molybdenum copper selenide MoCu3Se4 (P-43m, No. 215) by PET-OMat-S (machine-learned potential) (remark: without LO-TO splitting) => highest-frequency Γ mode without LO–TO splitting 287 cm-1
intermetallic Mn2Co5 (R-3m, No. 166) by DFT (PBEsol) => near-Fermi-level density of states (DOS, window half-width ≈ 0.2 eV) 1.324 states/eV per atom, degree of spin polarisation around E_F -39.76 %, largest on-site spin moment 1.630 Bohr magnetons
intermetallic RhCo3 (Imm2, No. 44) by DFT (PBEsol) => unit-cell edge length a 2.560 angstrom, lattice parameter b 8.117 angstrom, c-axis lattice parameter 4.364 angstrom, ρ_calc 10.24 g/cm3, nearest-neighbor distance averaged over all atoms 2.478 angstrom
Rb3CsP2Br10 (Pmm2, No. 25) by hybrid DFT (HSE06) => Debye temperature Θ_D from the average sound velocity 120.5 K
intermetallic TaTi4W5 (P4/mmm, No. 123) by r2SCAN+D3(BJ)+SOC => volume 16 Å3/atom
Ga8Se5S3 (P3m1), -1% biaxial strain in the (0001) plane by HSE06@PBE => calculated direct gap E_g,dir 2.233 eV
chalcopyrite silver thiogallate, +0.8% biaxial strain in the (110) plane by DFT (r2SCAN) => volume 22 Å3/atom [measured: unstrained AgGaS2 (I-42d): volume 21.15 Å³/atom (diffraction)]
copper selenophosphate (I-42m, No. 121) by vdW-DF => stiffness matrix element C44 25.84 GPa, Voigt-Reuss-Hill Poisson ratio ν_VRH 0.337, longitudinal wave velocity of the polycrystalline aggregate 3.982 km s⁻¹, polycrystalline shear wave velocity 1.974 km s⁻¹, Debye temperature Θ_D from the average sound velocity 230.5 K
A15 PdV3, +3.6% shear strain between [110] and [001] by hybrid DFT (HSE06) => near-Fermi-level density of states (DOS, window half-width ≈ 0.2 eV) 1.117 states/eV per atom, total energy per atom referenced to zero strain 4.192 meV/atom, shearing stress 2.761 GPa
Cs2CdPH (P21/m) by DFT (PBEsol) => heat of formation -0.3 eV atom⁻¹
intermetallic MoAu2 (P6/mmm, No. 191) by TPSS => magnetic moment 0.2 μB/atom
Hf3Y4Si3O18 (Cm, No. 8) by r2SCAN0 => calculated energy gap 6.6 eV
TaAg3SSe3 (R3m, No. 160), +2% biaxial strain in the (11-20) plane by hybrid DFT (HSE06) => volume 31 Å3/atom
AlB2-type plutonium diboride (P6/mmm, No. 191), +3% uniaxial strain along [0001] by v2-sregTM (remark: not the ground state) => near-Fermi-level density of states (DOS, window half-width ≈ 0.2 eV) 1.077 states/eV per atom, average Fermi velocity 1.975 10⁵ m/s, degree of spin polarisation around E_F 63.47 %, largest on-site spin moment 3.940 Bohr magnetons
intermetallic Ti2NbCo8Al (Fmmm, No. 69), +2% biaxial strain in the (001) plane, other dimensions held by hybrid DFT (HSE06) => calculated energy gap 0.0 eV
Cd3Mg2S3Se2 (Imm2, No. 44), +1% uniaxial strain along [001] by PBEsol0 => calculated energy gap 2.9 eV